First-principles data

HSE06 run on BaZnGeSe4 [Ama2] finished: computed minimum direct band gap = 2.54 eV, computed band gap including spin-orbit coupling = 2.28 eV, computed minimum vertical band gap in the presence of SOC = 2.52 eV; vs experiment: band gap 2.46 eV (powder)
r2SCAN+rVV10 run on Li3YSc2Te6 (lithium yttrium scandium telluride) [C2/m] finished: computed minimum direct band gap = 1.61 eV, computed band gap including spin-orbit coupling = 0.65 eV
HSE06 run on Cs2K2CdAs2 [R-3m] finished: computed minimum direct band gap = 1.40 eV, computed band gap including spin-orbit coupling = 1.20 eV
HSE06 run on TlInS2 [C2/c] finished: computed minimum direct band gap = 2.15 eV, computed band gap including spin-orbit coupling = 2.05 eV, computed minimum vertical band gap in the presence of SOC = 2.05 eV; vs experiment: smallest direct gap 2.28 eV (monoclinic layered, 300 K, optical measurements), band gap 2.23 eV (monoclinic layered, 300 K, optical measurements)
HSE06 run on CsRbAl2F8 (cesium rubidium aluminum fluoride) [R-3] finished: computed minimum direct band gap = 9.12 eV, computed band gap including spin-orbit coupling = 8.96 eV
HSE06 run on BaSeS3 [P21/m] finished: computed minimum direct band gap = 2.00 eV, computed band gap including spin-orbit coupling = 2.00 eV
r2SCAN+U run on Cs4MnF6 (cesium manganese fluoride) [R-3c] finished: computed minimum direct band gap = 3.62 eV
r²SCAN run on BaSn2BrF5 [P4/nmm] finished: computed minimum direct band gap = 3.29 eV, computed band gap including spin-orbit coupling = 2.91 eV